formula, symmetry, case, functional, remark, highest Γ-point phonon frequency [1/cm], experiment
antiperovskite La3AlC, -, -, HSE, without LO-TO splitting, 143, -
BaHgF4, P4/mmm, -, GGA-PBEsol, without LO-TO splitting, 351, -
GdScO3, Pnma, -2% uniaxial strain along [001], HSE, without LO-TO splitting, 676, "unstrained GdScO3 (Pnma): highest zone-centre phonon = 669 cm⁻¹ (single crystal, polarized Raman scattering at room temperature)"
Sr2NH, P-3m1, -, vdW-DF2, without LO-TO splitting, 696, -
CsCa2TaO5, Immm, -, MACE-MPA-0 (machine-learned potential), without LO-TO splitting, 686, -
Zr2Si2TeSe, P4mm, ε_biax = +1% in the (110) plane, GGA-PBEsol, without LO-TO splitting, 334, -
GaAlAsSb, Pmc21, ε_biax = -0.5% in the (100) plane, PET-MAD-S 1.6+D3(BJ) (machine-learned potential), without LO-TO splitting, 366, -
La3Sb2S, P-3m1, -, MACE-MPA-0 (machine-learned potential), without LO-TO splitting, 190, -